Simulation summary

Q: What does PBE give for a nanosheet of MoSTe?
A: The nearest-neighbor distance averaged over all atoms is 2.532 Å, the thickness d from the bottommost to the topmost atom is 3.377 Å, the unit-cell parameter a is 3.365 Å and the mean distance between the molybdenum site and the 3 closest atoms is 2.438 Å.

Q: What does PBEsol give for BaCaAg2Si2 [Pmm2, no. 25]?
A: The E_f is -0.30 eV/atom.

Measurements on Ag (fcc, Fm-3m) find a shear modulus of 30.3 GPa and a Young's modulus of 79 GPa.
Q: What does PBE give for hcp elemental silver?
A: The average DOS within approximately ±0.2 eV of the Fermi level is 0.293 states/eV per atom, the Fermi-surface average of vF is 12.65 10⁵ m/s, the Hill-averaged shear modulus GH is 27.84 GPa, the isotropic Young's modulus in the Voigt–Reuss–Hill (VRH) scheme is 75.69 GPa, the elastic tensor component C11 is 126.6 GPa and the elastic tensor component C12 is 77.16 GPa.

Q: What does PBEsol give for Sr3HfTi2O9 [P4/mmm, no. 123] (uniaxial strain ε = -1.2% along [001])?
A: The cell volume per atom is 12.4 A^3/atom.

In experiments on BaS2 (C2/c), the band gap is 2.72 eV (nanostructure, diffuse reflectance).
Task: estimate the r2SCAN result for BaS2 [C2/c] (+3% biaxial strain in the (001) plane).
Answer: calculated Eg 1.96 eV

Q: What does PBEsol give for YAl3Ga2N6 [P3m1, no. 156] (biaxially strained by -1.2% in the (0001) plane)?
A: The lowest optical-branch frequency at the BZ center (negative for an imaginary mode) is 78.28 1/cm.

Task: estimate the optB86b-vdW result for AlNbO4 [P-4m2] (remark: doubtful).
Answer: orientationally averaged effective hole mass (harmonic average) 1.052 mₑ

Q: What does PBE give for K2Te [Fm-3m]?
A: The static relative permittivity is 6.3.

Q: What does PW91 give for BaLi2SnSe4 [I-42m, no. 121]?
A: The electron band mass is 0.47 mₑ.

Q: What does PET-MAD-S 1.6 (machine-learned potential) give for Sr2TlAsI2 [P-6m2]?
A: The E_f is -1.39 eV/atom.

Q: What does LDA give for MnFe2Ni3 [P2/m, no. 10] (under biaxial strain of -2.25% in the (001) plane, other dimensions fixed)?
A: The magnetization M is 1.16 μ_B/atom.

Q: What does PET-OMat-S (machine-learned potential) give for zinc-blende aluminum nitride ([111] axis strained by +1.5%, remaining dimensions unchanged)?
A: The energy relative to the unstrained structure is 3.109 meV atom⁻¹ and the uniaxial stress (tension positive) is 6.200 GPa.